First-principles data

| compound | space group | system | functional | remark | result | measured |
|---|---|---|---|---|---|---|
| h-BN | P63/mmc | (0001) in-plane biaxial strain of -0.75% | rev-vdW-DF2 | - | elastic strain energy 3.611 meV per atom; mean biaxial stress (tension positive) -8.429 GPa | - |
| tetragonal Ta5NbSb2 | P-4m2 | (001) in-plane biaxial strain of +1% | r2SCAN meta-GGA | - | volume per atom 18.6 Å3/atom | - |
| hexagonal PdNiSi | P-62m | (11-20) in-plane biaxial strain of +1% | GGA-PBE | - | a 6.185 Å; c-axis length 3.537 Å; ρ 8.305 g/cm3; mean nearest-neighbour (NN) spacing 2.373 Å; shortest center-to-vertex distance in the Si coordination polyhedron 2.319 Å; maximum first-shell bond length around silicon 2.594 Å | - |
| trigonal KAuBr2 | P-3m1 | in the unit cell of KTlBr2 | HSE03 | - | computed min. direct gap 1.809 eV | - |
| ZrAl3-type MnPd3 | - | FM | PW91 | - | largest single-site spin moment (m_max) 4.008 μB | MnPd3 (tetragonal, I4/mmm): ordered moment = 4.1 μB (for Mn, 77 K) |
| orthorhombic Pb3Si5 | Amm2 | in the unit cell of Sn3Si5 | PET-OMAD-S (machine-learned potential) | without LO-TO splitting | top zone-centre optical mode 465 cm-1 | - |
| SrIn2P2 | P63/mmc | +3% uniaxial strain along [0001] | GGA-PBEsol | - | a 4.068 Å; c-axis length 18.28 Å; ρ 4.809 g/cm3; mean nearest-neighbour (NN) spacing 2.714 Å; shortest center-to-vertex distance in the Sr coordination polyhedron 3.077 Å; maximum first-shell bond length around strontium 3.077 Å | unstrained SrIn2P2 (hexagonal layered, P63/mmc): a = 4.095, c = 17.812 Å (single crystal, quoted from earlier crystal growth work) |
| Zn2GeSiN4 | P21 | - | GGA-PBE | - | a 5.398 Å; cell parameter along the b axis 5.152 Å; c-axis length 6.406 Å; ρ 5.359 g/cm3; mean nearest-neighbour (NN) spacing 1.857 Å; conventional unit cell angle β 90.27 deg | - |
| tetragonal Ga5P2As2Sb | I-4m2 | - | GFN1-xTB (tight binding) | - | Voigt–Reuss–Hill shear modulus 29.72 GPa; VRH-averaged elastic modulus E 76.78 GPa; elastic stiffness constant C11 107.9 GPa; elastic stiffness constant C12 29.71 GPa; elastic stiffness constant C13 46.84 GPa; elastic stiffness constant C33 90.22 GPa | - |
| rhombohedral CdZn4O5 | R3m | - | SevenNet-0 (machine-learned potential) | - | bulk modulus K 120 GPa | - |
| monoclinic CuIn2Al3O8 | Cm | - | MACE-MPA-0 (machine-learned potential) | - | Voigt–Reuss–Hill shear modulus 59.71 GPa; VRH-averaged elastic modulus E 159.1 GPa | - |
| monoclinic HfGeSi | C2/c | - | GGA-PBEsol | - | electronic density of states near the Fermi level (within about 0.2 eV) 0.308 states/eV per atom | - |
| monoclinic VSn3S8 | P2/m | [010] axis strained uniaxially by -1.6% | GGA-PBEsol | - | electronic density of states near the Fermi level (within about 0.4 eV) 0.323 states/eV per atom; electron spin polarization in an energy window around E_F 43.37 %; largest single-site spin moment (m_max) 0.691 μB | - |
| ZrCr3N4 | Cmmm | - | GGA-PBEsol | not the ground state | magnetic moment 1.01 μB per atom | - |
| trigonal Ge6O | P-31m | external pressure of 10 GPa | GGA-PBEsol | doubtful | c-axis length 4.618 Å | - |
| MoW3S8 | R3m | -1.5% biaxial strain in the (0001) plane | PBE+D3(BJ) | - | elastic strain energy 7.702 meV per atom; mean biaxial stress (tension positive) -4.705 GPa | - |